Calculated properties

## orthorhombic LaRh2As [Pnma]
r²SCAN+rVV10 results
computed band gap Eg: 0.00 eV

## triclinic CuSiO3 [P-1]
r²SCAN+U+rVV10 results
remark: the magnetic order is undecided
max. atomic moment: 0.76 μ_B
μ0M: 0.00 T
magnetic energy difference ΔE = E_other − EFM (lowest-energy other order): -1 meV per magnetic atom

## cubic WCo2Be [Fm-3m], elements: metals
r2SCAN meta-GGA results
formation energy of the most stable exchange antisite pair: 1.30 eV

## hexagonal LaSF [P6_3/mmc]
an estimate of Ce³⁺'s light (PBEsol ΔSCF and a learned potential's force constants, scaled to measurement) results
estimated Ce³⁺ 5d→4f emission energy: 2.68 eV

## Ni5Cu2Zn6 [I-43m], (100) surface, no spin
r2SCAN meta-GGA results
work function: 4.54 eV

## tetragonal SrTiF6 [P4_2/mcm]
r2SCAN meta-GGA results
net magnetic moment μ: 0.00 μ_B/atom

## MgCdAs4 [F222]
G0W0 with spin-orbit coupling results
computed band gap Eg: 1.62 eV

## hexagonal Hf4Bi2P3 [P6_3/mmc]
r²SCAN+D4 results
remark: the magnetic order is undecided
net magnetic moment μ: 0.21 μ_B/atom

## ScGeTe3 [P-31m]
r2SCAN meta-GGA results
net magnetic moment μ: 0.00 μ_B/atom

## tetragonal LuGeO3 [P4_12_12]
r2SCAN meta-GGA results
formation energy from the elements: -2.75 eV atom⁻¹

## cubic Ba4TiBi4 [P-43n]
r²SCAN+rVV10 results
formation energy from the elements: -1.01 eV atom⁻¹

## Sm18Si4As17 [P-3m1], element: Si
r2SCAN meta-GGA results
specific surface energy of the easiest face in its most favourable termination: 1.08 J m⁻²
work function of the most stable termination of the lowest-energy surface: 5.32 eV
top-view Si coverage of the most stable facet: 84 %

## tetragonal Ba2CuHfPO3 [P4/nmm]
r²SCAN+rVV10 results
net magnetic moment μ: 0.00 μ_B/atom

## cubic perovskite KPaO3
r2SCAN meta-GGA results
area-averaged γ of the equilibrium crystal shape (ECS): 1.04 J m⁻²
fraction of the Wulff shape covered by the predominant {hkl} family: 69 %
flatness of the crystal's equilibrium form: 1
elongation of the crystal's equilibrium form: 1
Wulff shape sphericity Ψ: 0.94
formation energy of a 5-nanometer particle: -3.230 eV atom⁻¹

## monoclinic Pd5Tl3 [C2/c], (010) surface plane
r2SCAN meta-GGA results
work function: 4.20 eV

## rhombohedral TiTaC [R-3m]
r2SCAN meta-GGA results
net magnetic moment μ: 0.00 μ_B/atom

## triclinic AuGe16F31 [P1]
r²SCAN+D4 results
rigidity modulus: 8 GPa
elastic modulus (E): 21 GPa

## rhombohedral Sr3Sc4O9 [R3]
r2SCAN meta-GGA results
formation energy from the elements: -3.52 eV atom⁻¹

## TlIn2O3(OH)3 [Pmn21], element: H
the filling of voids (r²SCAN+rVV10) results
incorporated H content x (atoms/f.u.): 2

## tetragonal RaAc5Sb2Te4 [P4/mmm]
r²SCAN+rVV10 results
bulk modulus B: 51 GPa

## CdZn2S3 [Cc]
r²SCAN+rVV10 results
fraction of the Wulff shape covered by the predominant {hkl} family: 33 %
Wulff shape sphericity Ψ: 0.90

## CaLaGe3 [Cmcm], (010) surface
r2SCAN meta-GGA results
work function: 2.24 eV

## orthorhombic Cs2NiTe2 [Cmmm]
r²SCAN+rVV10 results
computed band gap Eg: 0.80 eV

## rhombohedral Y2Zn16Al [R3m], (11-20) surface plane
r2SCAN meta-GGA results
E_surf: 1.22 J m⁻²

## trigonal LiMg2(OH)2F3 [P3m1]
r²SCAN+rVV10 results
net magnetic moment μ: 0.00 μ_B/atom

## tetragonal SrCa4O5 [I4/m]
G0W0@r²SCAN (with r²SCAN's spin-orbit coupling added) results
minimum vertical band gap from one-shot GW with spin-orbit coupling: 6.34 eV
computed energy difference between the lowest direct and fundamental quasiparticle gaps (G₀W₀ including spin–orbit coupling): 0.09 eV

## Pt3Cu2Au3B [P-62m], (11-20) surface, slab: large
BEEF-vdW, on RPBE's structures results
energy of adsorption Ead of oxygen at the BEEF-vdW level: 0.20 eV
OH adsorption energy (BEEF-vdW): -0.74 eV
BEEF-vdW adsorption energy difference E_ads(O) − E_ads(OH): 0.94 eV

## Sc2GaAlO6 [R3m]
HSE06+D3 results
formation energy from the elements: -3.17 eV atom⁻¹

## RbZn2GaSe3S [C2/c], As on Se's site
r2SCAN meta-GGA results
room-temperature linewidth of the acceptor emission band: 0.36 eV

## orthorhombic Pt5Ag [Pmmn]
r2SCAN meta-GGA results
rigidity modulus: 54 GPa
elastic modulus (E): 149 GPa

## orthorhombic Mg2InSbTe2 [Cmc2_1]
HSE06 hybrid DFT results
formation energy from the elements: -0.73 eV atom⁻¹

## cubic Sr4Al6O13 [I-43m]
r2SCAN meta-GGA results
computed band gap Eg: 3.87 eV